Simulation summary

crystal  symmetry  method  remark  spin magnetic moment μ_S on the copper atom [μ_B]  experiment
monoclinic CuCd(SeO3)2  P21/c  SCAN  -  0.69  -
BiCu3O2(SeO3)2Cl  Pmmn  r2SCAN+D3  -  0.68  -
orthorhombic CuGeO3  -  DFT (LDA)  -  0.51  -
Dy-211 (BaDy2CuO5)  -  DFT-PBE  4f moments left out  0.54  -
Cu4O3  I41/amd  DFT-PBEsol  -  0.38  ordered moment 0.46 μB (single crystal, for Cu, single-crystal neutron diffraction)
T′-Nd2CuO4  -  DFT-PBEsol  4f moments left out  0.00  ordered moment 0.46 μB (for Cu, 80 K, neutron powder diffraction)
cubic Cu3CdTi4O12  Im-3  DFT-HSE06  -  0.74  -
tetragonal Sr2CuO2Cl2  I4/mmm  RPBE  it relaxed far from the starting structure  0.00  ordered moment 0.34 μB (for Cu, neutron scattering)
tetragonal Sr2CuO2Br2  I4/mmm  BLYP  it relaxed far from the starting structure  0.00  -
triclinic CuWO4  P-1  r2SCAN0  -  0.81  ordered moment 0.67 μB (triclinic cuproscheelite, for Cu)
green phase BaTm2CuO5  -  HSE06+D3  4f moments left out  0.71  -
tetragonal CuAs2O4  P42/mbc  DFT-r2SCAN  -  0.69  -
Y-124 (Ba2YCu4O8)  -  rVV10  -  0.00  -
monoclinic CuF2  P21/c  vdW-DF-cx  -  0.60  ordered moment 0.75 μB (monoclinic distorted rutile, for Cu, neutron powder diffraction)
chalcocyanite (CuSO4)  -  DFT-PBEsol  -  0.56  ordered moment 0.8 μB (CuSO4 type, for Cu, neutron diffraction)
orthorhombic Cs2CuCl4  Pnma  AM05  -  0.49  -